{"formula": "fluorite-type silica", "xc": "non-SCC DFTB (tight binding)", "relative total energy (P3121 phase taken as zero) [meV/atom]": 1596}
{"formula": "CaNbVO₆", "sg": "Cm", "case": "under +1.5% shear between [010] and [100]", "xc": "WC", "remark": "doubtful", "direction-averaged hole mass m_h (harmonic mean) [m₀]": 3.579}
{"formula": "ZrS3", "sg": "P21/m", "xc": "r²SCAN+D3(BJ)", "volume per atom [Å³/atom]": 20.8}
{"formula": "Cr₂O", "sg": "Pbcn", "case": "in the Cr₂N lattice", "xc": "PBEsol", "elastic-constant Debye temperature T_D [K]": 549.1}
{"formula": "TaVGe", "sg": "P-62m", "xc": "LDA", "density of states N(E) averaged over approximately E_F ± 0.2 eV [states/eV per atom]": 1.063, "spin polarization around the Fermi energy [%]": -16.76, "largest local spin magnetic moment μ_spin [Bohr magnetons]": 0.607}
{"formula": "LuTaSe4", "sg": "P2/c", "case": "at 1 GPa", "xc": "HSE06", "calculated direct band gap [eV]": 1.231}
{"formula": "Ti₂FeRuCo₂Al₂", "sg": "P-4m2", "xc": "MS-B86bl", "volume per atom [Å³/atom]": 12.6}
{"formula": "MgCd3Se2Te2", "sg": "Cmm2", "xc": "PBEsol", "direction-averaged hole mass m_h (harmonic mean) [m₀]": 0.218, "50th-percentile optical transition energy [eV]": 4.528}
{"formula": "TiNiGe", "sg": "P-6m2", "xc": "LDA", "density of states N(E) averaged over approximately E_F ± 0.2 eV [states/eV per atom]": 0.677, "Fermi velocity averaged over the Fermi surface [10⁵ m/s]": 2.967}
{"formula": "BaZrN2", "sg": "R-3m", "case": "-0.8% biaxial strain in the (10-10) plane", "xc": "PBEsol", "Fermi velocity averaged over the Fermi surface [10⁵ m/s]": 2.989, "ΔE vs. the undeformed cell [meV/atom]": 2.425, "mean biaxial stress (tension positive) [GPa]": -2.820}
{"formula": "CoNi5S8", "sg": "F-43m", "xc": "WC", "calculated band-gap energy [eV]": 0.00}
{"formula": "Zn2Sn2GeO8", "sg": "C2/m", "xc": "LDA", "conduction-band effective mass [m₀]": 0.23}
{"formula": "FePt₂Ni", "sg": "Pmmm", "xc": "PBEsol", "density of states N(E) averaged over approximately E_F ± 0.2 eV [states/eV per atom]": 1.142, "Fermi velocity averaged over the Fermi surface [10⁵ m/s]": 2.996, "spin polarization around the Fermi energy [%]": -25.87, "largest local spin magnetic moment μ_spin [Bohr magnetons]": 2.934, "magnetocrystalline anisotropy energy (MAE, easy axis positive) [meV/atom]": -0.492, "E_MCA/V (easy axis positive) [MJ/m³]": -6.009}
{"formula": "cadmium dolomite (MgCdC₂O₆)", "case": "uniaxially strained by -4.5% along [11-20], zero transverse strain", "xc": "HSE06", "conduction-band effective mass [m₀]": 0.92}
{"formula": "C12H11Cl3CoN6", "sg": "P-1", "case": "at 2 GPa", "xc": "PBEsol+SOC", "calculated band-gap energy [eV]": 0.85}
{"formula": "NbWHf₂Te₈", "sg": "Pmm2", "xc": "rev-vdW-DF2", "ΔE_f [eV per atom]": -0.43}
{"formula": "CaCoIn", "sg": "Pnma", "xc": "HSE06", "calculated band-gap energy [eV]": 0.00}
{"formula": "SrSb₄O₆Br₂", "sg": "I4/mmm", "case": "(001) biaxial strain, ε = -0.75%", "xc": "PBEsol+D3(BJ)", "remark": "doubtful: the gap is so narrow that the bands may be crossed or inverted", "calculated direct band gap [eV]": 0.812}
{"formula": "CdCoAl₄O₈", "sg": "F-43m", "xc": "PET-OMat-S (machine-learned potential)", "polycrystalline longitudinal sound velocity [km/s]": 7.736, "isotropic aggregate V_S [km/s]": 4.043, "elastic-constant Debye temperature T_D [K]": 618.0}
{"formula": "Ca₂RuAu₃O₆", "sg": "C2/m", "xc": "optPBE-vdW", "total magnetic moment per atom [μB per atom]": 0.20}
{"formula": "LaCo2Zn2", "sg": "I4/mmm", "xc": "PBEsol", "remark": "without LO-TO splitting", "top zone-centre optical mode [1/cm]": 291}
{"formula": "silver gallium sulfide", "sg": "R-3m", "xc": "PET-OMat-S (machine-learned potential)", "volume per atom [Å³/atom]": 18.2, "measured": "AgGaS2 (I-42d): volume = 21.30 Å³/atom (diffraction)"}
{"formula": "Pb2FeTaO6", "sg": "P4/mmm", "case": "-2.4% biaxial strain in the (110) plane", "xc": "r2SCAN", "remark": "not the ground state", "(110) out-of-plane strain [%]": 1.968}
{"formula": "TaRuCoGa", "sg": "F-43m", "case": "+2% (111) biaxial strain, out-of-plane dimension fixed", "xc": "LDA", "total magnetic moment per atom [μB per atom]": 0.21}